First-principles data

Ra$_{2}$YSbO$_{6}$ in Fm$\bar{3}$m / DFT (r2SCAN) / mean atomic volume 15 Å³/atom
Mg3SnSe4 in I-42m / PET-OMAD-S (machine-learned potential) / mean atomic volume 29 Å³/atom
HfZrSe$_{3}$Te in P3m1 / r²SCAN+D3(BJ) / mean atomic volume 27 Å³/atom
Gd$_{3}$Ag$_{2}$Al in P4/mmm / DFT (PBEsol) / mean atomic volume 23 Å³/atom
ZnSnN$_{2}$ in R$\bar{3}$m / hybrid DFT (HSE06) / mean atomic volume 11 Å³/atom
Pd$_{2}$Ni$_{4}$ZnCd$_{5}$ in I4/mmm / HSE12s / mean atomic volume 15 Å³/atom
GaAsO3 in R3m / TM (remark: doubtful: the cell isn't fully relaxed) / mean atomic volume 12 Å³/atom
LiZn$_{2}$GaS$_{4}$ in I$\bar{4}$2m / AM05 / mean atomic volume 20 Å³/atom
Al$_{2}$Se$_{3}$ in Cc, -2% biaxial strain parallel to (001) / PET-MAD-S 1.6 (machine-learned potential) / mean atomic volume 25 Å³/atom; vs measured: unstrained Al2Se3 (Cc): volume 24.63 Å³/atom (diffraction)
CaGaGeH in P3m1 / hybrid DFT (HSE06) / mean atomic volume 18 Å³/atom; vs measured: volume 17.90 Å³/atom (diffraction)
Cd$_{4}$Zn$_{2}$Se$_{2}$TeS$_{3}$ in P1 / hybrid DFT (HSE06) / mean atomic volume 26 Å³/atom
BaSrCdSb$_{2}$ in Cmc2$_{1}$ / MACE-MPA-0 (machine-learned potential) / mean atomic volume 36 Å³/atom